Computed values

- TiSiC₂ (space group P3m1, No. 156), -0.8% biaxial strain in the (11-20) plane: DFT (PBEsol) volume 11 A^3/atom
- WSeTe, sheet: hybrid DFT (HSE06) ionization potential 5.2 eV
- Co (space group Fm3̄m, No. 225): SevenNet-l3i5 (machine-learned potential) Hill shear modulus 63.02 GPa, Hill Young's modulus E_H 156.1 GPa, elastic modulus C11 131.9 GPa, elastic modulus C12 83.31 GPa, elastic modulus C44 116.8 GPa, Poisson's ratio ν_H in the Hill approximation 0.238; vs measured: Young's modulus 199.7 GPa (β (fcc), 298 K), C11 225 GPa (298 K), C12 160 GPa (298 K), C44 92 GPa (298 K), Poisson's ratio 0.337 (β (fcc), 298 K); Co (ε, hexagonal, P63/mmc): shear modulus 76 GPa
- SnGeSSe (space group R3m, No. 160): PET-OMAD-S (machine-learned potential) elastic modulus C44 38.17 GPa, Poisson's ratio ν_H in the Hill approximation 0.264, speed of sound (longitudinal, polycrystalline) 3.796 km/s, polycrystalline transverse sound velocity 2.149 km/s, Debye characteristic temperature from elastic data 250.9 K
- MoSTe, isolated sheet, +1% uniaxial strain along a shortest lattice vector: DFT (PBE) (remark: doubtful) ionization potential 5.8 eV
- Al₃PAs₂ (space group I4̄m2, No. 119): LDA (VWN) (remark: doubtful) CBM effective mass 0.33 m₀
- AlIn₂ScO₆ (space group R3, No. 146), +1% uniaxial strain along [0001]: DFT (PBEsol) strain-induced change in total energy 0.585 meV atom⁻¹, uniaxial tensile stress (negative in compression) 1.993 GPa
- Ti₃ZrSi₄ (space group Pm, No. 6): PET-OMAD-S (machine-learned potential) min. optical phonon freq. at Γ (imag. as negative) 133.4 cm^-1
- ScGaN2 (space group R-3m): SCAN (remark: doubtful: it includes the strain energy of another functional's geometry) formation energy -1.2 eV per atom
- W4S5Se3 (space group Pm), Pm order with 54% unlike pairs: r2SCAN0 computed direct gap E_g,dir 2.647 eV
- ZnMgSi₂N₄ (space group Pc, No. 7), at 5 GPa: r2SCAN+rVV10 volume 10 A^3/atom
- W₃GeSi₅ (space group Fmm2, No. 42): DFT (PBE) formation energy -0.3 eV per atom
- NbRuN₂ (space group P4/mmm, No. 123), on the lattice of TaNbN2: DFT (PBEsol) DOS within ~0.2 eV of E_F 0.607 states/eV per atom, Fermi velocity averaged over the Fermi surface 3.778 10⁵ m/s
- ZnSiN₂ (space group P3m1, No. 156): DFT (PBE) CBM effective mass 0.24 m₀
- Zr₄Se₃S (space group Pm3̄m, No. 221): DFT (PBE) mass per unit volume 6.590 g/cm^3, mean distance to the closest neighbouring atom 2.713 angstrom, cell parameter a 5.426 angstrom, mean bond length between the Zr site and its 6 nearest neighbours 2.713 angstrom
- MnGeN₂ (space group P3m1, No. 156): LAK (remark: not the ground state) DOS within ~0.2 eV of E_F 0.343 states/eV per atom, Fermi velocity averaged over the Fermi surface 2.813 10⁵ m/s, spin polarization near the Fermi level -34.33 %, maximum spin magnetic moment on a single atom 4.032 μB; vs measured: MnGeN2 (Pna21): ordered moment 3.5 μB (for Mn, 298 K)
- CoAgCu2 (space group P4/mmm), at 2.5 GPa: r2SCAN+rVV10 DOS within ~0.2 eV of E_F 0.420 states/eV per atom, spin polarization near the Fermi level -45.21 %, maximum spin magnetic moment on a single atom 1.905 μB
- Pb₂SeTe (space group Pmc2₁, No. 26), +3% biaxial strain in the (100) plane, other dimensions held: MACE-MPA-0 (machine-learned potential) strain-induced change in total energy 9.972 meV atom⁻¹, mean in-plane stress σ_∥ (positive = tensile) 1.432 GPa
- HfTa2Nb2N5 (space group I4/mmm): PET-OMAD-S (machine-learned potential) bulk modulus B 295 GPa
- CuSe (space group Fm3̄m, No. 225): MACE-MPA-0 (machine-learned potential) volume 17 A^3/atom; vs measured: CuSe (P63/mmc): volume 19.31 Å³/atom (diffraction)
- PtHfSe₄ (space group C2/m, No. 12): DFT-LDA volume 22 A^3/atom
- MoS₂, isolated sheet, -1.6% biaxial strain in its plane: hybrid DFT (HSE06) CBM depth below vacuum 3.8 eV
- Cu2GaAlO4 (space group Pnnm), -1.5% biaxial strain in the (001) plane: HSEsol computed band gap 3.1 eV; vs measured: unstrained CuAl0.5Ga0.5O2 (alloy, R-3m): band gap 2.84 eV (optical absorption)
- MoWS₄ (space group P6̄m2, No. 187), +0.5% biaxial strain in the (0001) plane: GFN1-xTB (tight binding) (remark: doubtful: it relaxed to a cell whose proportions differ from the given one's by over 8%) computed direct gap E_g,dir 1.066 eV; vs measured: unstrained MoWS4 (alloy, P63/mmc): smallest direct gap 1.85 eV (photoluminescence)